Computed values

Crystal; Symmetry; Case; Theory; Remark; Result; observed
tetragonal Ta₂V; No. 129; -; r²SCAN; -; "a-axis length 3.210 Å; unit-cell parameter c 9.642 Å; ρ_calc 13.80 g/cm³; nearest-neighbor distance averaged over all atoms 2.748 Å; avg. distance from Ta to its 14 NNs 2.999 Å"; -
alpha-GeTe; -; under uniaxial strain of +3% in the [11-20] direction, other dimensions fixed; MS0; doubtful: this method may have relaxed the cell to another structure than the given one; calculated E_gap 0.26 eV; unstrained GeTe (R3m): optical gap 0.5 eV
RbPbSbCl6; P312; at 1 GPa; r²SCAN; -; calculated E_g (direct) 3.254 eV; -
monoclinic ZrSnBr₈; No. 3; -; MACE-MPA-0+D3(BJ) (machine-learned potential); -; lowest q = 0 optical phonon frequency ν_opt (minus sign if imaginary) 31.68 cm⁻¹; -
LiNbO3-type MgTiO₃; No. 161; -; PET-OMAD-S+D3(BJ) (machine-learned potential); -; average volume per atom 9.9 Å3/atom; MgTiO3 (R-3): volume 10.25 Å³/atom (diffraction)
LiYPdPb; F-43m; -; SevenNet-0 (machine-learned potential); -; heat of formation -0.62 eV/atom; -
BeO; P42/mnm; +1.2% biaxial strain in the (100) plane; Tersoff (force field); -; "strain energy 3.362 meV atom⁻¹; mean in-plane stress (negative in compression) 5.579 GPa"; -
rhombohedral BaSrBiI; No. 160; -; PET-OMat-S (machine-learned potential); without LO-TO splitting; highest optical phonon frequency at Γ 113 cm⁻¹; -
tetragonal BaPdPbSi₂; No. 107; at the lattice parameters of BaPdGeSi₂; r²SCAN; -; lowest q = 0 optical phonon frequency ν_opt (minus sign if imaginary) 61.29 cm⁻¹; -
tetragonal Y₃Fe₂Zn; No. 123; -; optB88-vdW+SOC; -; magnetization M 0.34 Bohr magnetons per atom; -
orthorhombic MgZn₃SSe₃; No. 25; -; PBEsol; -; average volume per atom 22.4 Å3/atom; -
orthorhombic SnPbGe₂; No. 26; biaxially strained by -1.6% in the (001) plane; PET-OMAD-S (machine-learned potential); -; average volume per atom 29.4 Å3/atom; -
tetragonal MgSc₂In; No. 123; -; LDA; doubtful: it includes the strain energy of another functional's geometry; heat of formation -0.34 eV/atom; -
rhombohedral InGa₃As₂Sb₂; No. 160; biaxially strained by -1.5% in the (11-20) plane; PBEsol; without LO-TO splitting; highest optical phonon frequency at Γ 258 cm⁻¹; -
TlInZnSiTe4; I222; +1% uniaxial strain along [100]; HISS; -; average volume per atom 30.8 Å3/atom; -
tetragonal YVIr₂Al; No. 119; -; MACE-MPA-0 (machine-learned potential); -; lowest q = 0 optical phonon frequency ν_opt (minus sign if imaginary) 86.06 cm⁻¹; -
27R-SiC; -; under uniaxial strain of +3% in the [1-100] direction; PBEsol; without LO-TO splitting; highest optical phonon frequency at Γ 929 cm⁻¹; unstrained SiC (3C (zinc blende), F-43m): highest zone-centre phonon 797.5 cm⁻¹ (292 K, FTIR reflectance)
tetragonal Cs₂RuClBr₅; No. 107; -; PBEsol; -; "mean density of states in a window of roughly ±0.2 eV centred on E_F 0.695 states/eV per atom; spin polarization around the Fermi energy -99.95 %; Voigt–Reuss–Hill shear modulus 6.19 GPa; VRH Young's modulus 15.82 GPa; stiffness matrix element C11 20.94 GPa; stiffness matrix element C12 5.57 GPa"; -
tetragonal TaSi; No. 109; -; PBEsol+SOC; -; calculated E_gap 0.00 eV; -
WTaGe2Si2; Amm2; -; LDA; -; mean density of states in a window of roughly ±0.2 eV centred on E_F 0.252 states/eV per atom; -
fergusonite LuTaO₄; No. 15; -2.4% (001) biaxial strain, out-of-plane dimension fixed; HSE06; -; calculated E_g (direct) 5.778 eV; -
trigonal Cu₂Ga₃; No. 164; under uniaxial strain of +1.5% in the [0001] direction; PBEsol; -; "mean density of states in a window of roughly ±0.2 eV centred on E_F 0.368 states/eV per atom; strain energy 1.397 meV atom⁻¹; uniaxial stress σ (positive in tension) 1.681 GPa"; -
tetragonal BaZrO₃; No. 140; -; PBEsol; -; "lowest q = 0 optical phonon frequency ν_opt (minus sign if imaginary) 23.80 cm⁻¹; relative permittivity ε_r (electronic contribution, averaged over directions) 4.942; polarization-averaged long-wavelength refractive index 2.223; n_e − n_o 0.011"; BaZrO3 (Pm-3m): electronic permittivity 4
LaFCl2; C2/c; on the lattice of TbFCl2; SevenNet-0 (machine-learned potential); -; lowest q = 0 optical phonon frequency ν_opt (minus sign if imaginary) 43.93 cm⁻¹; -